First-principles data

## rock-salt LaP
r2SCANh results
lattice constant a: 6.074 Å
observed: a = 6.025 Å (X-ray diffraction)

## α-Zn₂BaAs₂
BEEF-vdW results
lattice constant a: 10.201 Å
lattice constant b: 4.312 Å
lattice constant c: 11.045 Å
observed: a = 10.01, b = 4.246, c = 10.91 Å (diffraction, on the paper's own axes)

## SbAs (R3m)
vdW-DF3-opt2 results
volume: 26.2 Å³/atom
observed: SbAs (R-3m): volume 25.35 Å³/atom (diffraction)

## tetragonal HgCl (I4/mmm), at the r2SCAN+rVV10 geometry
PBEsol-1/2 results
calculated least direct gap: 3.48 eV

## tetragonal Mn2Sb (P4/nmm)
LAK results
remark: in its own antiferromagnetic order
magnetic moment: 0.00 μB/atom
observed: saturation moment per atom 0.633 μB

## Cr5B3 (I4/mcm)
BEEF-vdW results
lattice constant a: 5.441 Å
lattice constant c: 9.956 Å
observed: a = 5.46 Å (Cr5B3 type)

## monoclinic KAsSe₂ (Cc), at the r2SCAN+rVV10 geometry
G0W0 from r2SCAN results
calculated least direct gap: 2.93 eV

## rhombohedral KIO₃
HSE06 results
volume: 18.5 Å³/atom
observed: KIO3 (P1): volume 17.76 Å³/atom (diffraction)